| Compound | Symmetry | System | Theory | Remark | Result | experiment |
|---|---|---|---|---|---|---|
| SnGeS2Te2 | Pm | pressure: 6 GPa | PBE+D3 | - | average volume per atom 22.5 Å^3/atom | - |
| Cu2BiGaO4 | P-3m1 | - | DFT-PBEsol | - | E_form -0.98 eV per atom | - |
| LaCu2 | P6/mmm | - | DFT-PBEsol | - | average volume per atom 19.8 Å^3/atom | volume = 20.76 Å³/atom (diffraction) |
| C15 LaMg2 | Fd-3m | - | rSCAN | - | N(E) within ~0.2 eV of EF 0.793 states/eV per atom | - |
| HfZrN2 | P4/mmm | P4/mmm order with 22% unlike pairs | DFT-PBEsol | - | N(E) within ~0.4 eV of EF 0.310 states/eV per atom; energy relative to the P4mm ordering 1.383 meV per atom | - |
| Si2C3 | R3m | - | SCAN | doubtful: it includes the strain energy of another functional's geometry | E_form 0.53 eV per atom | - |
| SnS | - | sheet | LAK | doubtful | E_vac − E_VBM 6.97 eV | - |
| WCrO6 | P4/mmm | - | DFT-PBEsol | - | E_form -1.69 eV per atom | - |